Computed values

- Na3AlF6 (space group Pa-3), nonmagnetic calculation: r2SCAN+rVV10 E_f -3.36 eV per atom [measured: Na3AlF6 (P21/c): formation enthalpy -3312 kJ/mol (298 K, Kubaschewski's thermochemical tables)]
- MgZr2S4 (space group Fd-3m): r2SCAN E_f -1.73 eV per atom
- LiHgAlF6 (space group P-31c), temperature: 300: r2SCAN lattice contribution to the thermal conductivity at 300 K, maximized over direction (Boltzmann equation, r2SCAN functional) 3.04 W m⁻¹ K⁻¹, lowest directional κ_L at 300 K (r2SCAN, phonon BTE) 2.82 W m⁻¹ K⁻¹, max-to-min anisotropy ratio of the phonon thermal conductivity at 300 K from r²SCAN BTE calculations 1.08, mean κ_lat at 300 K with no phonon–isotope scattering (r2SCAN phonon BTE) 2.90 W m⁻¹ K⁻¹, mode-averaged phonon linewidth normalized by frequency at 300 K with the r2SCAN meta-GGA 4.8 %, wave-like tunneling fraction of the lattice thermal conductivity at 300 K calculated with r2SCAN 16 %
- Ba2HgO2I2 (space group C2/m): r2SCAN+rVV10 magnetic moment per atom 0.00 μB per atom
- L10 PdZn (space group P4/mmm): PBEsol bulk resistivity at room temperature 3.7 micro-ohm cm
- Sn2TeBr2 (space group R-3m): HSE06 calculated E_g 1.60 eV
- Cr2(CN2)3 (space group R-3c): r2SCAN ρ 3.05 g cm⁻³, decomposition energy (negative if stable) 51 meV per atom, E_coh per atom 5.59 eV per atom
- FeCr2Se4 (space group C2/m): r2SCAN electron effective mass m* 10.90 mₑ
- Cs2SiTe3 (space group C2/m): r2SCAN+rVV10 magnetic moment per atom 0.00 μB per atom
- HgSb2 (space group P-3m1): linear response in PBEsol dimensionless e-ph coupling constant 0.71
- KCuBeSiSe4 (space group Ama2): r2SCAN+rVV10 E_f -0.74 eV per atom
- Ba2ZnF6 (space group Fm-3m): HSE06 calculated min. direct gap 7.49 eV, ρ 5.49 g cm⁻³, decomposition energy (negative if stable) 96 meV per atom
- LiCu2VO4 (space group I-4): HSE06 calculated min. direct gap 2.50 eV
- MnCl3 (space group R3): r2SCAN+rVV10 magnetic moment per atom 0.00 μB per atom
- Rb3PdC2F (space group P4/mmm): r2SCAN+rVV10 magnetic moment per atom 0.00 μB per atom
- Li2Si4O9 (space group P2): r2SCAN+rVV10 (remark: without LO-TO splitting) highest Γ-point phonon frequency 1188 cm-1